Simulation summary

BaMg2N2, (110) film, about 11 Å thick (on the ordered crystal's own axes); r2SCAN (remark: doubtful); WF: 2.4 eV
delta-WN, neutral interstitial boron atom (B_i), N-rich environment, 36 atoms per supercell; PET-MAD-S 1.6 (machine-learned potential); E_f: 2.8 eV
cubic PdTe2 (space group Pa-3), (001) slab, thickness t = 6.8 Å; PBE; mean distance to the closest neighbouring atom: 2.717 Å; height difference between the highest and lowest nuclei in the film: 5.176 Å; separation of the closest pair of atoms: 2.715 Å
tetragonal ordered Ge0.5Si0.5O2 (space group I-4), boron replacing silicon (BSi), sublattice concentration 1/5; PBE; length of lattice vector a: 4.958 Å; c lattice constant: 7.452 Å; doped-site bond distance d_avg, averaged over the 4 nearest neighbours: 1.468 Å; per-atom volume change ΔV/V0: -4.201 %
tetragonal ZrSiO4 (space group I-4m2), (100) slab, thickness t = 5.6 Å; PET-OMat-S (machine-learned potential); γ_surf: 0.6 J/m2
rhombohedral Ga2Li3 (space group R-3m); r2SCAN (remark: doubtful); cell volume per atom: 15 Å³ per atom; vs measured: volume = 15.30 Å³/atom (diffraction)
trigonal ordered Mg0.25Cd0.25Zn0.5O (space group P3m1); PBE (remark: doubtful); orientationally averaged electronic relative permittivity εr,∞: 5.497; polarization-averaged long-wavelength refractive index: 2.345
monoclinic ordered Hf0.5Ti0.5 (space group C2/m); PBEsol; electronic DOS in a window of about ±0.4 eV centered on the Fermi energy: 1.194 states/eV per atom
trigonal ordered Mg0.25Zn0.75O (space group P3m1), gold replacing magnesium (AuMg), sublattice concentration 1/4; PBE; total magnetic moment per cell: 0.997 μB; highest spin magnetic moment among all atomic sites: 0.360 μB
rhombohedral ordered AgAl0.25Ga0.75O2 (space group R-3m); LAK (remark: doubtful: it includes the strain energy of another functional's geometry); excess enthalpy over a mechanical mixture of R-3m AgGaO2 and R-3m AgAlO2: 5.376 meV atom⁻¹
B-Nb2O5 (space group C2/c); MACE-MPA-0 (machine-learned potential); cell volume per atom: 13 Å³ per atom; vs measured: volume = 11.91 Å³/atom (diffraction)
wurtzite Si0.5Ge0.5 (space group P63mc); GW (G0W0 from PBE); calculated energy band gap: 0.9 eV; vs measured: Si0.5Ge0.5 (alloy, amorphous): optical gap = 1.45 eV (film, hydrogenated a-Si,Ge:H, about 50 at.% Ge, glow discharge, Tauc plot)
PbCO3, slab cut parallel to the (010) plane, ≈8 Å thick, O → S substitution at the outermost O sites; WC; ionization energy: 5.6 eV
TiVSi4 (space group F222); AM05; calculated energy band gap: 0.0 eV
TaVN2 (space group P-6); r2SCAN; ΔEf: -1.3 eV atom⁻¹
rock salt VC (space group Fm-3m), tantalum replacing vanadium (Ta_V), sublattice concentration 1/16; r2SCAN; length of lattice vector a: 4.175 Å; doped-site bond distance d_avg, averaged over the 6 nearest neighbours: 2.136 Å; per-atom volume change ΔV/V0: 1.918 %